formula, symmetry, system, experiment, theory, remark, result
HMnNiO3, Cmc21, "neutral Ni vacancy, 24-atom cell", -, r²SCAN, -, mean outward shift of the defect site's first shell of neighbours 0.101 Å; largest shift of a host atom 0.461 Å
tetragonal PdSrSb, I4₁md, -, -, LDA, doubtful: it includes the strain energy of another functional's geometry, formation energy -0.91 eV per atom
monoclinic Sc₃LuC₃, Cc, -, -, PET-OMat-S (machine-learned potential), -, bulk modulus 89 GPa
Hg2ZnSTe2, I-4m2, -, -, r²SCAN, -, lattice constant a 4.388 Å; lattice constant c 18.60 Å
tetragonal RuTaBa₂O₆, P4/mmm, "N_O center (next to 2 Ta), on 1 of 24 sublattice sites", -, r²SCAN, -, density of states within about 0.4 eV of the Fermi level 0.200 states/eV per atom; spin polarisation near the Fermi level -59.11 %; net spin moment of the cell 5 μB; largest spin moment on one atom 0.805 μB
LaY2RhPd2Sn3, Amm2, "(010) surface, 12.9 Å film", -, HSE03, -, calculated band gap 0.00 eV
hexagonal Sn₂NiY₆, P-62m, "neutral Ni_Sn center, 27-atom supercell, referenced to the pure elements", -, HSE, doubtful: it includes the strain energy of another functional's geometry, formation energy 0.70 eV
scheelite-type MoCaO₄, -, -, volume = 12.98 Å³/atom (diffraction), SevenNet-l3i5 (machine-learned potential), -, volume 13.6 Å³ per atom
CaRhGa3, I4mm, -, -, HSE, doubtful: it includes the strain energy of another functional's geometry, formation energy -0.61 eV per atom
tetragonal Bi₄Sc₅Se(100), I4/mmm, film 8.3 angstroms in thickness, -, optPBE-vdW, doubtful: it includes the strain energy of another functional's geometry, surface energy 0.92 J/m²
orthorhombic La₃SbO₇, Cmcm, "neutral V_La center (7-fold site), 44-atom host supercell", -, HSE, -, mean outward shift of the defect site's first shell of neighbours 0.123 Å; largest shift of a host atom 0.230 Å
monoclinic PtCo₈Ni₂, C2/m, -, -, MACE-MPA-0 (machine-learned potential), -, bulk modulus 216 GPa